| formula | space group | system | theory | result | experiment |
|---|---|---|---|---|---|
| zinc blende SiGe | #216 | - | GGA-PBEsol | B0 82 GPa | - |
| Al₄TeSe₂S | #156 | - | PBE+D3(BJ) | electron effective mass 0.62 m0 | - |
| Ge9Si | I-4m2 | +2.25% shear strain between [100] and [001] | GGA-PBEsol | strain energy 2.182 meV per atom; stress in shear 1.336 GPa | - |
| PtPdGeSi | #11 | -0.5% (100) biaxial strain | TPSS | mean density of states in a window of roughly ±0.2 eV centred on EF 0.263 states/eV per atom; strain energy 0.564 meV per atom; average in-plane stress (tensile positive) -1.098 GPa | - |
| HfPtSe₂Te₂ | #10 | at a pressure of 4 GPa | DFT-LDA | mean density of states in a window of roughly ±0.2 eV centred on EF 0.311 states/eV per atom | - |
| RbI | #194 | pressure: 1 GPa, input structure: P63/mmc | MACE-MPA-0+D3(BJ) (machine-learned potential) | average volume per atom 45 Å³ per atom | RbI (Fm-3m) at ambient pressure: volume = 49.21 Å³/atom (diffraction) |
| ZnCdSn2O6 | R3 | - | GW (G₀W₀@PBE) | theoretical Eg^dir 2.328 eV | - |
| Ga₂TeSe | #160 | - | DFT-LDA | average volume per atom 26 Å³ per atom | - |
| Ge₂As₂Te₅ | #164 | -3.6% (0001) biaxial strain, out-of-plane dimension fixed | GGA-PBE | theoretical VBM–CBM gap 0.0 eV | - |
| Mo₂S₂SeTe | #156 | -2% (0001) biaxial strain | DFT-LDA | theoretical Eg^dir 1.183 eV | - |
| bcc Ba | - | - | r²SCAN | mean density of states in a window of roughly ±0.2 eV centred on EF 1.251 states/eV per atom; GH 6.15 GPa; polycrystalline Young's modulus (Hill) 14.93 GPa; C11 13.13 GPa; C12 6.49 GPa; C44 9.28 GPa | shear modulus = 4.9 GPa (bcc), Young's modulus = 12.8 GPa (A2, 298 K), C11 = 12.6 GPa (single crystal), C12 = 8 GPa (single crystal), C44 = 9.5 GPa (single crystal) |
| CaSc₂Si₂O₈ | #165 | -0.8% (0001) biaxial strain | HSE | theoretical Eg^dir 6.369 eV | - |
| HfZrSe₂Te₂ | #164 | - | rev-vdW-DF2 | average volume per atom 27 Å³ per atom | - |
| In₂Sb₂AlP₅ | #8 | - | GGA-PBEsol | heat of formation 0.0 eV per atom | - |
| Ba₂TiZrO₆ | #123 | +1% uniaxial deformation along [100] | LAK | electron effective mass 0.70 m0 | - |
| TiNbAlC | #187 | - | GGA-PBEsol | mean density of states in a window of roughly ±0.2 eV centred on EF 0.340 states/eV per atom; GH 119.3 GPa; polycrystalline Young's modulus (Hill) 289.5 GPa; C11 329.1 GPa; C12 96.49 GPa; C13 95.82 GPa | - |